Calculated properties

β-MnNi, uniaxial strain ε = -1.6% along [110]
functional: r²SCAN-L
cell volume per atom: 12.4 Å3/atom
lab value: unstrained MnNi (Pm-3m): volume = 13.23 Å³/atom (diffraction)

Sn2Ag (space group Fm-3m), (111)-plane biaxial strain: -0.8%
functional: PET-OMAD-S (machine-learned potential)
cell volume per atom: 24.7 Å3/atom

TaRuN (space group P4/nmm)
functional: PET-OMat-S (machine-learned potential)
cell volume per atom: 12.2 Å3/atom

AgO2 (space group Immm)
functional: CHGNet 0.3.0 (machine-learned potential)
cell volume per atom: 14.4 Å3/atom

Nb3W2TiC3 (space group R3)
functional: vdW-DF3-opt1
cell volume per atom: 13.1 Å3/atom

Au2Mn (space group I4/mmm)
functional: DFT-HSE06
cell volume per atom: 17.1 Å3/atom

PbHf2As3 (space group P-4m2)
functional: DFT-HSE06
cell volume per atom: 20.7 Å3/atom

IrTi5 (space group Cmmm)
functional: r²SCAN-L
cell volume per atom: 16.3 Å3/atom